CsCl-type ScPt, using the r²SCAN-relaxed structure | RPA | E_coh: 6.02 eV per atom
zincochromite (ZnCr2O4) | PBEsol | cell length a: 8.265 angstrom; vs experiment: a = 8.328 Å (cubic spinel, 300 K, synchrotron X-ray powder diffraction)
orthorhombic perovskite ScAlO3 | PET-OMAD, Reuss's bound at 300 K, on a structure that the potential relaxed and DFT didn't | bulk modulus: 199 GPa; vs experiment: bulk modulus 218 GPa (isothermal equation of state from diffraction to 5.2 GPa)
zinc blende GaP | r2SCAN+D4 | cell length a: 5.431 angstrom; vs experiment: a = 5.451 Å (cubic, 300 K)